Crystal & Space group & System & Functional & Remark & Result & lab value \\
\hline
orthorhombic Ir2 Ni1 & Immm & - & DFT (r2SCAN) & - & volume 13.0 Å3/atom & - \\
rhombohedral Ge1 In2 Mg1 O6 & R3 & neutral In vacancy (site 2 of 2), 40-atom cell & r²SCAN+D3(BJ)-ATM & - & net spin magnetic moment per cell 3 Bohr magnetons; maximum site-projected spin moment 0.653 Bohr magnetons & - \\
triclinic Hf1 N3 Ti2 & P-1 & neutral Ti vacancy (site 2 of 2), 24-atom cell, from the pure elements & optB88-vdW & doubtful: it includes the strain energy of another functional's geometry & formation enthalpy 3.31 eV & - \\
monoclinic Au1 S2 Sb2 & P21/m & two-dimensional crystal, 1 layer & HISS & - & calculated bandgap 0.00 eV & - \\
hexagonal Al3 C3 Lu1 & P63/mmc & Al-site Zn (4-fold site), 4.17% Zn & DFT (r2SCAN) & doubtful: the cells may differ in a second way, such as a distortion that only some of them made, so their differences needn't come from the stated change & average bond length at the dopant site (4 nearest neighbors) 2.144 Å & - \\
tetragonal Cd1 O6 Sn1 W1(100) surface & P42nm & 4.8 Å film & HISS & - & calculated minimum direct energy gap 5.044 eV & - \\
orthorhombic As1 Co1 O4 & Pnc2 & As-site Ge, 1 in 4 & hybrid DFT (HSE06) & doubtful & calculated largest energy gap near the Fermi level 1.523 eV & - \\
InGa3N4 & I-42m & - & BLYP & - & calculated largest energy gap near the Fermi level 1.166 eV; calculated highest occupied to lowest unoccupied eigenvalue gap 1.166 eV & InGa3N4 (alloy, P63mc): band gap = 2.55 eV (film, 105 nm, 295 K, optical transmission) \\